compound	space group	case	functional	remark	result	measured
N<sub>2</sub>TaW	#25	-	PBEsol	-	a-axis length 2.862 Å; lattice parameter b 2.888 Å; c 4.996 Å	-
Ge<sub>2</sub>Se<sub>3</sub>Sn<sub>4</sub>Te<sub>3</sub>	#6	Bi-on-Te substitution (site 1 of 3), site fraction 1/6	PBE	doubtful: it includes the strain energy of another functional's geometry	substitutional energy 1.0 eV	-
Ga3AlN4	Cm	(010) surface, 4.8 Å film	HSE06@PBE	-	computed lowest direct band-gap energy E<sub>dir</sub> 2.552 eV	Ga3AlN4 (alloy, P63mc): band gap 3.95 eV (film, 106 nm, 300 K, spectroscopic ellipsometry)
O<sub>9</sub>Pb<sub>3</sub>SnTiZr	#6	-	r²SCAN	-	E<sub>mix</sub> (ref. Pb<sub>3</sub>ZrTi<sub>2</sub>O<sub>9</sub> and Pb<sub>3</sub>ZrSn<sub>2</sub>O<sub>9</sub>, both Pm) -0.125 meV per atom	-
Ge<sub>5</sub>SiSn<sub>2</sub>	#8	-	LDA	-	electronic DOS in a window of about ±0.4 eV centered on the Fermi energy 0.064 states/eV per atom; E<sub>mix</sub> (ref. SnSi<sub>3</sub> and SnGe<sub>3</sub>, both R3m) 2.781 meV per atom	-
In<sub>3</sub>SSe<sub>2</sub>	#8	sheet, 1 layer thick	r2SCAN+D3(BJ)	doubtful	IP 6.4 eV	-
TiSn4S10	C2/m	sheet, 1 layer	PBE+D3(BJ)	-	electron affinity 5.8 eV	-
rhombohedral moly disulfide	-	sheet, N = 2 layers	HSE06	-	computed E<sub>gap</sub> 1.8 eV	-
Ba<sub>4</sub>Hf<sub>2</sub>O<sub>12</sub>PbZr	#139	-	PBE	doubtful: the cell and its end members may not have kept one structure	E<sub>mix</sub> (ref. Ba<sub>2</sub>HfPbO<sub>6</sub> and Ba<sub>2</sub>HfZrO<sub>6</sub>, both P4/mmm) -7.673 meV per atom	-
C54 titanium digermanide	-	(100) slab, film thickness 5.1 Å	PBE	-	average distance from each atom to its closest neighbor 2.447 Å; film thickness t from the outermost nuclear positions 3.061 Å; shortest interatomic contact 2.372 Å	-
TiSi2	-	(001) film, about 7 Å thick, with Ta for the outermost Si	PW91	-	electronic DOS in a window of about ±0.2 eV centered on the Fermi energy 1.117 states/eV per atom	-
LiNaNbO<sub>6</sub>Ta	#5	-	PBE	doubtful: the cell and its end members may not have kept one structure	E<sub>mix</sub> (ref. Li<sub>2</sub>TaNbO<sub>6</sub> and Na<sub>2</sub>TaNbO<sub>6</sub>, both C2) -3.284 meV per atom	-